Calculated properties

crystal; symmetry; system; method; remark; result; lab value
(CS₂)(S₁₂); R3̄m; -; r²SCAN+rVV10; -; total magnetic moment per atom 0.0 Bohr magnetons per atom; -
RbBaScWO₆; F4̄3m; -; r²SCAN; -; volume 14 Å³/atom; -
NaO₃; Pcca; -; HSE06; -; calculated band gap 3.3 eV; -
WReO₆; Fm3̄m; -; r²SCAN; -; volume 13 Å³/atom; -
TaMoTe; P4/nmm; -; optB86b-vdW; -; "crystallographic density Dx 10.84 g/cc; energy relative to the most stable decomposition products 180 meV per atom; DOS at EF 0.54 per eV per atom"; -
MnPd₁₅PS₁₅; P1; -; r²SCAN; the magnetic order is undecided; "site magnetic moment (max.) 3.69 μB; volume magnetization μ0M 0.00 T; E(lowest non-FM order) − E(FM) -1 meV per magnetic atom"; -
MgAlGeN3; Cc; (010) surface; r²SCAN; -; "semilocal ionization energy 5.82 eV; semi-local DFT electron affinity (EA) 2.05 eV"; -
Rb₂LaSb₄O₁₂F; C2/m; -; r²SCAN+rVV10; -; energy relative to the most stable decomposition products 47 meV per atom; -
FrAc₂SbTe₂; P3̄m1; -; G0W0@r²SCAN; -; calculated electronic energy gap Eg in the G0W0 approximation 1.68 eV; -
Fe₁₂SbO₄(PO₄)₇; P1; -; r²SCAN+U; -; "shear modulus μ 40 GPa; Young modulus 104 GPa"; -
ZrIn₂; I4₁/amd; (116) face, slab: large; r²SCAN; -; "E_ads of OH (r2SCAN) -1.59 eV; E_ads of N₂ (r2SCAN) -1.04 eV; E_ads(OH) − E_ads(N₂) (r2SCAN) -0.56 eV"; -
V₃S₄; P6₃/m; Ag interstitial; r²SCAN; -; "Ag binding energy (one added atom) -0.84 eV; ΔV on adding one Ag atom 5.3 Å^3; change in total magnetic moment of the cell on adding one Ag atom 0.96 μB"; -
Cs2Ca6Au2PbSb3; P4mm; -; r²SCAN+rVV10; -; K0 27 GPa; -
Co₇Ni₂; P3̄1m; (101̄0) face; r²SCAN; -; work function 4.5 eV; -
IrGe₂; I4₁/acd; (001) face; RPA, on RPBE's structures; -; RPA adsorption energy of H 0.06 eV; -
WS₂; P6₃/mmc; (0001) face; HSE06, as a correction to r²SCAN+rVV10; -; "HSE06 ionisation potential (IP) 5.24 eV; hybrid-functional (HSE06) electron affinity at the most stable facet 3.95 eV"; WS2 (R3m): ionisation energy 5.74 eV (film, 1 layer), electron affinity 3.62 eV (film, 1 layer, inverse photoemission with UPS)
Cs2B3C13; Pmm2; -; r²SCAN; -; total magnetic moment per atom 0.0 Bohr magnetons per atom; -
Fe₂O₃; Pbca; ion: O, by: vacancy, directions: 1; r²SCAN (on a learned potential's structures, which DFT didn't relax again where its forces were small, with any size correction from that potential's own relaxations); here with no correction for the supercell's size; O vacancy migration barrier along the lowest-energy path 0.58 eV; -
K₁₁Zr₂₄N₃₆; P3̄1m; -; r²SCAN; -; formation enthalpy -1.5 eV per atom; -
CaPt₂Al₂; I4/mmm; (112) face; r²SCAN; -; specific surface energy 1.3 J/m2; -
LiZn2BO4; Pc; -; r²SCAN; -; total magnetic moment per atom 0.0 Bohr magnetons per atom; -
Mg₂Hf₅B₈; P3̄m1; -; r²SCAN; -; formation enthalpy -0.8 eV per atom; -
Bi₂TeS₂; Pnma; -; HSE06; -; calculated minimum direct band gap 0.95 eV; -
Bi₃AlO₆; Cc; -; r²SCANh; -; "calculated minimum direct band gap 4.04 eV; crystallographic density Dx 8.04 g/cc"; -